Computed values

- Ni2InBi (Pmn2_1, No. 31), +4.5% (010) biaxial strain: PET-OMAD-S (machine-learned potential) average volume per atom 17 Å³/atom
- Ge3Sn (C2/m, No. 12), shear strain of +4.5% between the [001] and [010] directions: GFN1-xTB (tight binding) energy relative to the unstrained structure 4.563 meV/atom, shearing stress 1.140 GPa
- SnMoS4 (P3m1, No. 156): AM05 (remark: doubtful: it includes the strain energy of another functional's geometry) E_f -0.4 eV atom⁻¹
- HgZnSSe (P3m1): PBE+U calculated VBM–CBM gap 0.0 eV
- IrRhPt6 (P-6m2), -1.2% biaxial strain in the (0001) plane: PBE near-Fermi-level density of states (DOS, window half-width ≈ 0.2 eV) 1.748 states/eV per atom
- Co (Cmcm): PBEsol calculated VBM–CBM gap 0.0 eV [lab value: Co (P63/mmc): band gap = 0 eV (a metal, no gap)]
- D022 TaAl3, -1% strain applied along the [001] axis: PBE near-Fermi-level density of states (DOS, window half-width ≈ 0.2 eV) 0.163 states/eV per atom, average vF 3.422 10⁵ m/s, energy relative to the unstrained structure 1.308 meV/atom, uniaxial stress (tension positive) -2.593 GPa
- NiW2 (Fm-3m): PBE+SOC (remark: doubtful) average vF 3.400 10⁵ m/s
- Zn3HgSe4 (Pm): PBE (remark: doubtful: it includes the strain energy of another functional's geometry) E_f -0.6 eV atom⁻¹
- In3Ag5O4 (C2/m, No. 12), external pressure of 3 GPa: LDA average volume per atom 17 Å³/atom
- Sb2SSeTe (R3m, No. 160), +1.5% biaxial (0001) strain at constant perpendicular cell length: LDA directionally averaged hole effective mass (harmonic mean) 0.219 m_0
- Ti4AlGeC2 (P-6m2, No. 187), +2.4% (0001) biaxial strain: PBEsol near-Fermi-level density of states (DOS, window half-width ≈ 0.2 eV) 0.390 states/eV per atom, energy relative to the unstrained structure 16.17 meV/atom, average in-plane normal stress (+ tensile, − compressive) 7.670 GPa
- ZrCl4 (P2/c): HSE06@PBE calculated minimum direct band gap 5.193 eV
- Sn2SSe3 (Pm, No. 6), +1.6% strain applied along the [001] axis: PBE+D3(BJ) average volume per atom 25 Å³/atom
- ceria (CeO2) (Fm-3m, No. 225), +3% strain applied along the [111] axis: PBE lowest optical phonon frequency at Γ (imaginary shown as negative) 239.1 cm⁻¹, average high-frequency dielectric constant 7.951, polarization-averaged long-wavelength refractive index 2.820 [lab value: unstrained CeO2 (Fm-3m): electronic permittivity = 5.31 (single crystal, transmissivity and reflectivity); unstrained CeO2 (cubic, Fm-3m): refractive index = 2.2 (at 5000 nm)]
- β′-CuZn: r²SCAN unit-cell parameter a 2.923 Å, crystallographic density Dx 8.572 g/cc, nearest-neighbor distance averaged over all atoms 2.531 Å, shortest Cu nearest-neighbour distance 2.531 Å, longest Cu–neighbour distance in the first coordination sphere 2.531 Å [lab value: a = 2.951 Å (CsCl type (B2)), density = 8.32 g/cm³ (zhanghengite, calculated from X-ray cell)]
- NaGdO2 (I4_1/amd, No. 141), +2% (001) biaxial strain: r2SCAN0 magnetic moment 1.8 μ_B/atom
- NaLi3H4 (Pmmm), -1.5% biaxial strain in the (100) plane: GW (G0W0 from PBE) calculated minimum direct band gap 5.537 eV
- IrNi3Si2 (P-3m1, No. 164): PET-OMat-S (machine-learned potential) average volume per atom 12 Å³/atom
- PdCoB (Fmmm): PET-OMat-S (machine-learned potential) lowest optical phonon frequency at Γ (imaginary shown as negative) -170.4 cm⁻¹
- KLaZr2O6 (I-42m), +2.4% biaxial strain in the (001) plane, other dimensions held: r²SCAN electron effective mass m* 1.48 m_0
- LiMgAs (P4/nmm): HSE06+D3(BJ) calculated VBM–CBM gap 0.0 eV
- TaNbV2O10 (P4, No. 75): HSEsol calculated minimum direct band gap 3.083 eV
- Ag2In (P6_3/mmc, No. 194): LAK near-Fermi-level density of states (DOS, window half-width ≈ 0.2 eV) 0.235 states/eV per atom